Computed values

compound  space group  case  method  remark  computed energy gap [eV]  measured
tetragonal Cd₂OTe  I4̄2d  -  DFT (PBEsol)  -  0.0  -
CdGa4Bi4S  R3m  -  HISS  -  0.0  -
rhombohedral barium strontium hafnium oxide BaSrHf₂O₆  R3  +1.5% shear, axes [0001] and [112̄0]  GLLB-SC  -  8.1  -
C  Fd-3m  -1.5% uniaxial strain along [110]  AM05  -  3.9  unstrained C (diamond, Fd-3m): band gap = 5.48 eV (298 K)
HfSi3CGe3  Pmm2  -  mBEEF  -  0.0  -
Z-phase NbCrN  -  +2% axial strain in the [001] direction  hybrid DFT (HSE06)  -  0.0  -
tetragonal beryllium copper aluminum telluride Be₂CuAlTe₄  I4̄2m  -  hybrid DFT (HSE06)  -  2.3  -
cubic hafnium palladium germanide HfPdGe  F4̄3m  -  PBE0  -  1.4  -
trigonal Nb-V-Mo compound Nb₄V₂Mo₃  P3̄m1  -  hybrid DFT (HSE06)  -  0.0  -
tetragonal magnesium copper cadmium selenide MgCuCd₂Se₄  I4̄2m  -  PBEsol+DMFT  -  0.0  -
tetragonal Mg-Ti-Ga compound MgTiGa₂  P4/mmm  -  hybrid DFT (HSE06)  -  0.0  -
tetragonal Pt-Pd-Ga compound PtPd₂Ga  P4/mmm  -  r2SCAN-L  -  0.0  -
AgAuAl2O4  P-6m2  1 + 1 superlattice  DFT (r2SCAN)  -  0.8  -
monoclinic tin tantalum niobium sulfide SnTaNbS₆  Cm  -  hybrid DFT (HSE06)  -  0.7  -
cubic Hf-Pd-Cu-In compound HfPdCuIn  F4̄3m  +4.5% (110) biaxial strain, out-of-plane dimension fixed  HSE03  -  0.0  -
Ti4WV3C4  R3m  -  r2SCAN+SOC  -  0.0  -
orthorhombic hafnium molybdenum germanide HfMoGe  Pnma  +0.5% axial strain in the [010] direction  HISS  -  0.0  -
monoclinic PbHg₃Se₂Te₂  Cm  -  DFT (PBEsol)  doubtful: the gap is so narrow that the bands may be crossed or inverted  0.1  -
triclinic Sn₂S₃Se  P1̄  -  HSE06+D3(BJ)  -  1.4  -
SnPtS4  P3m1  1 + 1 superlattice  HSE06+D3(BJ)  -  1.7  -
LiNbO3-type LiTaO₃  -  +1.5% axial strain in the [0001] direction  DD-PBE0  -  5.8  unstrained LiTaO3 (R3c): band gap = 4.8 eV (powder, UV-vis diffuse reflectance)
tetragonal Ga₃P₂Sb  P4̄m2  in the Al₃P₂Sb lattice  r2SCANh  -  1.2  Ga3P2Sb (alloy, F-43m): band gap = 1.65 eV (film)
cubic Ag-Cu-Bi compound AgCuBi  F4̄3m  -  DFT (PBEsol)  -  0.0  -
rhombohedral Ca-Co-Au compound Ca₂Co₃Au  R3̄m  +2% isotropic strain within the (101̄0) plane  TM  -  0.0  -
rhombohedral cobalt molybdenum fluoride CoMoF₆  R3̄  -  MVS  not the ground state  0.0  -
rhombohedral Mg₂AsPS₆  R3  -  DD-PBE0  -  3.3  -
rhombohedral B₂Ga₂Al₃P₇  R3m  in the B₂Ga₂Al₃As₇ lattice  PBEsol0  -  2.2  -
BeZn3TeS3  R3m  -  evGW0@r2SCAN  -  2.8  -
rhombohedral GeIn₂Te₄  R3m  -  hybrid DFT (HSE06)  -  0.0  -
trigonal lithium tin fluoride Li₂SnF₆  P3̄1m  -  AM05  -  5.4  -
rhombohedral SrYB₂O₆  R3̄  -  HISS  -  0.0  -
cubic calcium aluminum fluoride CaAlF₆  Fm3̄m  -  hybrid DFT (HSE06)  -  0.0  -